scheelite-type strontium tungsten oxide, temperature: 300 by HSE06 hybrid DFT -> c-axis κ_l at T = 300 K obtained by solving the BTE at the HSE06 level 2.55 W/m-K [experimental value: thermal conductivity 2.95 W/(m K) (along c, at 303 K, by the laser flash method, on a single crystal)]
Ir2RhNi2 [C2/m, monoclinic] by r2SCAN+rVV10 (remark: the magnetic order is undecided) -> total magnetic moment per atom 0.07 μB per atom
ThSnN [P4/nmm] by r2SCAN+rVV10 -> atomic volume 22.9 Å³/atom
MoO2F2 [Fmm2] by HSE06 hybrid DFT -> computed E_g (direct) 5.50 eV, computed E_gap with SO coupling 4.31 eV
Li4Cu2NbVS8 [P-4m2], (110) surface by r2SCAN meta-GGA -> IP 4.45 eV
ZnAlON [Pmc21], (010) surface by r2SCAN meta-GGA -> IP 5.72 eV
AlMgAsSe [Pmn21, orthorhombic] by r2SCAN meta-GGA -> high-frequency dielectric constant ε_∞ (r2SCAN) 6.01
AuGa5Te8 [P-42m], (001) surface by r2SCAN+rVV10 -> IP 4.90 eV
Cu3Sn [P63/mmc] by r2SCAN meta-GGA -> shear modulus of elasticity 47 GPa, Young's modulus of elasticity 126 GPa [experimental value: Cu3Sn (Pmmn): shear modulus 41.69 GPa (293 K, from Young's modulus and Poisson's ratio measured in compression); Cu3Sn (ε, orthorhombic, Cmcm): Young's modulus 133.49 GPa]
ScGeSe [P4/nmm, tetragonal] by DFT (PBEsol) -> enthalpy of formation -1.14 eV per atom
sodium aurate (NaAuO2) [C2/m, monoclinic], temperature: 300 by HSE06 hybrid DFT -> κ_L along the highest-κ_L direction (BTE, HSE06, 300 K) 39.08 W/m-K, isotropic average of κ_l at 300 K in the absence of isotopic disorder (HSE06 Boltzmann transport calculation) 15.45 W/m-K, fraction of the scattering of heat-carrying phonons arising from four-phonon (4ph) processes in an HSE06 Boltzmann transport calculation at 300 K 15.6 %, thermal-conductivity-weighted median phonon mean free path at 300 K from HSE06 BTE calculations 37.8 nm, a-axis lattice thermal conductivity at 300 K (BTE, HSE06) 2.86 W/m-K, lattice contribution to the thermal conductivity along b at 300 K (Boltzmann transport, HSE06 hybrid functional) 39.08 W/m-K
Zr4Lu2O11 [Cm, monoclinic] by r2SCAN meta-GGA -> enthalpy of formation -3.78 eV per atom
Al3Zr3C5 [P63/mmc, hexagonal] by r2SCAN+rVV10 -> shear modulus of elasticity 167 GPa, Young's modulus of elasticity 396 GPa [experimental value: shear modulus 157 GPa (ceramic), Young's modulus 374 GPa (ceramic)]
Rb4SnO4 [P21/c], (100) surface by r2SCAN meta-GGA -> surface energy σ 0.24 J m-2
CeBaSb2 [R-3m, rhombohedral] by r2SCAN+rVV10 -> D_calc 5.89 g/cm3, E_compound − E_competing phases 82 meV/atom, E_coh per atom 4.25 eV per atom
PdSi3P4 [I-42m, tetragonal] by r2SCAN+rVV10 -> B_0 113 GPa